triclinic Ti(NH3)2(CH4)F4·H2O (space group P1)
functional: r²SCAN+rVV10
computed bandgap energy: 4.1 eV

monoclinic B4O3N2 (space group P21/m)
functional: r²SCAN+rVV10
E_form: -2.0 eV per atom

2H-BaCoO3 (space group P63/mmc)
functional: r²SCAN
computed bandgap energy: 0.0 eV

cation-ordered orthorhombic ZnTiN2
functional: r²SCAN+rVV10
shear modulus μ: 60 GPa
modulus of elasticity in tension: 161 GPa

orthorhombic tin oxide SnO (space group Pmn21)
functional: TASK
computed bandgap energy: 2.4 eV
expt.: SnO (P4/nmm): band gap = 0.7 eV

tetragonal indium aluminum telluride InAlTe2(1 1 0) slab (space group I4/mcm)
functional: r²SCAN+rVV10
surface energy γ: 0.3 J m-2

trigonal sodium praseodymium tin sulfide NaPrSnS3(11-20) slab (space group P3m1)
functional: r²SCAN+rVV10
surface energy γ: 0.8 J m-2

rhombohedral strontium tin nitride SrSnN2 (space group R-3m)
functional: r²SCAN
cell volume per atom: 14 Å3/atom